Ba2AsP5 (Cm, No. 8) by r²SCAN+rVV10 → magnetic moment per atom 0.00 μ_B/atom
NbTaCr2O8 (Imm2, No. 44) by DFT-r2SCAN → magnetic moment per atom 0.00 μ_B/atom
wolframite-type TaScO4 by DFT-HSE06 → heat of formation -3.34 eV/atom
Pt3K2Se4 (Fmmm, No. 69) by r²SCAN+rVV10 → magnetic moment per atom 0.00 μ_B/atom
NbTl3S4 (I-43m, No. 217), species: O2, start: crystal by DFT-r2SCAN → −ΔE_rxn for O2 uptake 4.63 eV per molecule, relative mass taken up as O2 in the first step 5.0 %
NaCoMnO4 (Imma) by DFT-PBE → computed band gap 0.67 eV
Ba2RbBr5 (P2_1/c, No. 14) by DD-RSH-CAM with spin-orbit coupling → computed difference between the lowest direct and fundamental band gaps (E_dir − E_g) in DD-RSH-CAM 0.00 eV
Ag3Cs3P2 (P6_3/mmc, No. 194) by DFT-r2SCAN → ρ_calc 4.89 g/cm^3, energy relative to the most stable decomposition products 101 meV per atom, cohesive energy per atom 2.49 eV/atom
fluorite-type Al2Pt (Fm-3m, No. 225) by DFT-r2SCAN → ρ_calc 8.04 g/cm^3, cohesive energy per atom 5.25 eV/atom, DOS at the Fermi level 0.38 per eV per atom; vs experiment: density = 7.963 g/cm³ (X-ray)
AlCr3C (Pm-3m, No. 221) by DFT-r2SCAN → ρ_calc 5.28 g/cm^3, cohesive energy per atom 4.36 eV/atom, DOS at the Fermi level 0.39 per eV per atom
Mn7Br13 (P1, No. 1) by r²SCAN+U+rVV10 → maximum local magnetic moment 4.54 μB, saturation magnetization 0.52 T, energy change from FM to the most stable non-FM ordering -12 meV per magnetic atom
B20 CrSi by DFT-r2SCAN → magnetic moment per atom 0.00 μ_B/atom
InCu2Lu2 (P4/mbm, No. 127) by DFT-r2SCAN → heat of formation -0.43 eV/atom
InSc2Cl5F2 (C2/m, No. 12) by r²SCAN+rVV10 → ρ_calc 3.08 g/cm^3, cohesive energy per atom 4.61 eV/atom
Cs3Li3SbAs (R3m) by DFT-r2SCAN → mean atomic volume 37.1 Å^3/atom
Zn3MgO4 (Pm-3m, No. 221) by r²SCANh → mean atomic volume 9.5 Å^3/atom
PdTlCsF6 (F-43m, No. 216) by r²SCAN+rVV10 → ρ_calc 5.71 g/cm^3, energy relative to the most stable decomposition products 33 meV per atom, cohesive energy per atom 3.53 eV/atom
rammelsbergite (NiAs2) (Pnnm) by DFT-r2SCAN → mean atomic volume 16.3 Å^3/atom; vs experiment: volume = 16.29 Å³/atom (diffraction)
Cd2LuYb (Fm-3m, No. 225) by DFT-r2SCAN → magnetic moment per atom 0.00 μ_B/atom
Mn2TiSi6 (C222, No. 21), no spin by DFT-r2SCAN → bulk elastic modulus 191 GPa
Ni2Ag3F7 (Imm2, No. 44) by r²SCAN+U → maximum local magnetic moment 1.74 μB, saturation magnetization 0.00 T, energy change from FM to the most stable non-FM ordering -6 meV per magnetic atom
BiLuSe3 (P2_1/m, No. 11) by vdW-DF3-opt2 → magnetic moment per atom 0.00 μ_B/atom
As2Te3 (C2, No. 5) by rev-vdW-DF2 → ρ_calc 6.03 g/cm^3, energy relative to the most stable decomposition products 59 meV per atom, DOS at the Fermi level 0.37 per eV per atom; vs experiment: As2Te3 (monoclinic, C2/m): density = 6 g/cm³ (single crystal, 293 K)
HfMnO3 (R-3, No. 148) by DFT-r2SCAN → magnetic moment per atom 0.00 μ_B/atom
AlGaCs2H4 (Amm2, No. 38) by DFT-r2SCAN → heat of formation -0.29 eV/atom
CuSe6Cl2 (P-1) by r²SCAN+rVV10 → magnetic moment per atom 0.00 μ_B/atom
ScRbCl3 (Imma, No. 74) by a test of r²SCAN+rVV10's magnetic order (no splitting calculated) → mean AM spin splitting at the HSE06 level 0.000 eV
TlCl3 (C2/c) by DFT-r2SCAN → heat of formation -0.84 eV/atom; vs experiment: TlCl3 (C2/m): formation enthalpy = -315.1 kJ/mol (298.15 K)
TlCuHfS3 (Cmcm) by r²SCAN+rVV10 → bulk elastic modulus 52 GPa
AcCu2BaO5 (P4/mmm, No. 123), temperature: 300 by PET-MAD, anharmonic (SCPH), on a structure that the potential relaxed and DFT didn't → static ω_min in the supercell (SCPH, ML potential, T = 300 K) 16 cm-1, static-limit frequency of the lowest-lying mode that doubles the unit cell, from SCPH at 300 K with a machine-learned force field 16 cm-1, anharmonicity metric σ_A (MLFF-based SCPH, T = 300 K) 0.26, vibrational contribution to the free energy at 300 K by SCPH with a machine-learned force field (MLFF) 9.0 meV per atom, dynamical stabilization temperature (SCPH, machine-learned potential) 0.0 K
ZrMnCsAsS2 (Cmcm, No. 63) by r²SCAN+rVV10 → maximum local magnetic moment 3.68 μB, saturation magnetization 0.00 T, energy change from FM to the most stable non-FM ordering -166.6 meV per magnetic atom
MgAg2SiSe4 (I-42m, No. 121) by r²SCAN+rVV10 → magnetic moment per atom 0.00 μ_B/atom